DFT results

At the PBEsol level, FrCs3Br4 [Cmmm, #65] shows an atomic volume of 47 Å^3/atom.
According to PBEsol, Hf3Rh [Fm-3m, #225] has a θ_D from the mean sound velocity of 217.6 K.
At the r²SCAN+rVV10 level, ordered TiIn0.2Al0.8 [P4/mmm, #123] (remark: doubtful: it includes the strain energy of another functional's geometry) shows a formation energy from the elements of -0.4 eV/atom.
According to PBEsol, ordered Sn0.5Ge0.5O2 [Cmmm, #65] has an atomic volume of 11 Å^3/atom.
At the HSE06 level, NbV2Au9 [P-3m1] shows a net spin moment of 0.8 μB per atom.
According to r²SCAN+D3(BJ), ordered InSe0.5S0.5 [Cm, #8] (-1% strain applied along the [010] axis) has a cell parameter a of 11.61 Å, a b lattice parameter of 3.984 Å, a density of 5.568 g cm⁻³, a mean nearest-neighbour distance of 2.591 Å, a minimum distance from Se to its nearest neighbors of 2.669 Å and a maximum distance from Se to its first-shell neighbors of 2.669 Å.
At the vdW-DF2 level, LaAuCuGa [R3m, #160] shows a mean density of states in a window of roughly ±0.2 eV centred on E_F of 0.724 states/eV per atom and a mean Fermi speed of 3.752 10⁵ m/s.
At the HSE12+SOC level, Nb5Mn [Cmmm, #65] (remark: doubtful: it relaxed to a cell whose proportions differ from the given one's by over 8%) shows an atomic volume of 17 Å^3/atom.
At the r2SCAN level, rutile-type IrO2 (+1.12% shear deformation between [100] and [001]) (remark: without LO-TO splitting) shows a highest phonon wavenumber at q = 0 (without LO–TO splitting) of 755 cm⁻¹. Experimentally, unstrained IrO2 (rutile, P42/mnm) has a highest zone-centre phonon of 752 cm⁻¹ (Raman scattering).
According to DD-r²SCANH, palmierite-type Ba3V2O8 ((0001) biaxial strain, ε_∥ = -1.5%, ε_⊥ = 0) has a computed energy band gap of 6.7 eV. When unstrained Ba3V2O8 (rhombohedral, R-3m) is measured, the optical gap is 4.0 eV (fundamental absorption boundary, optical absorption).
According to PBEsol, HfVTi2N4 [Cmmm] has a B_0 of 297 GPa.
According to LDA, AgBi2AsS2 [I-4m2, #119] (at 1 GPa) has a minimum optical phonon frequency ω_min at the Γ point (imaginary modes negative) of 15.89 cm⁻¹.
According to DD-PBE0, Na2Be2AsP [Imma, #74] has a computed energy band gap of 2.1 eV.
According to MS-B86bl, Ag2Zn3 [R-3m, #166] has an atomic volume of 15 Å^3/atom.
According to r2SCAN, GeTiO4 [P2/c, #13] has a Hill-averaged shear modulus G_H of 121.4 GPa, a Young's modulus (Voigt–Reuss–Hill average) of 313.0 GPa, a ν_H of 0.289, a v_L (polycrystal) of 8.828 km s⁻¹ and a v_t (polycrystal) of 4.811 km s⁻¹.
According to PBEsol, LaCuSb [P-6m2, #187] has a minimum optical phonon frequency ω_min at the Γ point (imaginary modes negative) of 46.84 cm⁻¹.
At the HSE06 level, ZnRhF6 [R-3, #148] ((0001) biaxial strain, ε_∥ = +2.4%, ε_⊥ = 0) shows a computed energy band gap of 2.2 eV.
According to HSE06, BaCaAu2Zn2 [P-3m1] (remark: without LO-TO splitting) has a highest phonon wavenumber at q = 0 (without LO–TO splitting) of 187 cm⁻¹.
According to PBEsol, Ag2Sc2SSe3 [C2] has an average electron effective mass of 0.89 m_e.
At the LDA level, LiTaRuSn [F-43m] shows an atomic volume of 15 Å^3/atom.
At the DD-r²SCANH level, Ba3Sc4O9 [R-3] (+1.5% biaxial strain in the (11-20) plane) shows a computed E_g (direct) of 6.090 eV.
At the r2SCAN level, AgF3 [P6322, #182] (remark: without LO-TO splitting) shows a highest phonon wavenumber at q = 0 (without LO–TO splitting) of 514 cm⁻¹.
At the PET-OMat-S (machine-learned potential) level, Ta10CoRh [I4/mmm, #139] shows an atomic volume of 17 Å^3/atom.
According to PBEsol+SOC, KCo2P2 [I4/mmm, #139] has a mean density of states in a window of roughly ±0.2 eV centred on E_F of 0.469 states/eV per atom.